Computed values

Task: estimate the HSE06@PBE result for ordered MoS0.75Te0.5Se0.75 (Pm, #6).
Answer: calculated VBM–CBM gap 1.2 eV

Task: estimate the DFT (PBE) result for VMoCoNi3 (C2).
Answer: calculated VBM–CBM gap 0.0 eV

Task: estimate the r2SCAN meta-GGA result for ScInGa3AlN6 (Cm, #8).
Answer: calculated VBM–CBM gap 2.1 eV

In the lab, bulk GaCuO2 (phase not stated) shows an optical gap of 3.6 eV (direct absorption edge, at F and L points).
Task: estimate the DFT (PBE) result for 2H-GaCuO2 (10-10) (P6_3/mmc, #194) (7.9 Å slab).
Answer: calculated VBM–CBM gap 0.5 eV

Q: What does DFT (PBEsol) give for ordered Al0.5Ga0.5P0.75As0.25 (Amm2, #38)?
A: The calculated VBM–CBM gap is 1.2 eV.

Task: estimate the PBEsol0 result for ordered ZnS0.5Se0.5 (Cm, #8).
Answer: calculated VBM–CBM gap 3.4 eV

Task: estimate the DFT (PBE) result for GaAl2PAs2 (100) (I-4m2, #119) (4.0 Å slab).
Answer: calculated VBM–CBM gap 1.8 eV

Q: What does r²SCAN+rVV10 give for TiNbSi4 (010) (P2_1/m, #11) (7.1 Å slab)?
A: The calculated VBM–CBM gap is 0.0 eV.

Q: What does HSE06@PBE give for cubic SrF2 (311) (5.3 Å slab)?
A: The calculated VBM–CBM gap is 6.8 eV.

In experiments on bulk Fe (Im-3m), the band gap is 0 eV (a metal, no gap).
Q: What does WC give for the (110) surface of Fe (Im-3m) (13.6 Å film)?
A: The calculated VBM–CBM gap is 0.0 eV.

Q: What does optB88-vdW give for MgHfN2 (110) (I-42d, #122) (8.6 Å slab)?
A: The calculated VBM–CBM gap is 1.3 eV.

Task: estimate the DFT (PBEsol) result for ordered Mg0.5Cd0.25Zn0.25O (11-20) (R-3m, #166) (4.6 Å slab).
Answer: calculated VBM–CBM gap 0.0 eV

Task: estimate the HSE06@PBE result for a sheet of Hf3S4Se2 (C2/m, #12) (2-layer slab).
Answer: calculated VBM–CBM gap 1.5 eV

Q: What does DFT (PBEsol) give for a (001) film of TaC (~9 Å thick)?
A: The calculated VBM–CBM gap is 0.0 eV.

Q: What does PBE+D3(BJ) give for AlInGa2S6 (R3)?
A: The calculated VBM–CBM gap is 1.0 eV.

Task: estimate the PBE+D3(BJ) result for CaCd2As2 (P-3m1, #164).
Answer: calculated VBM–CBM gap 0.2 eV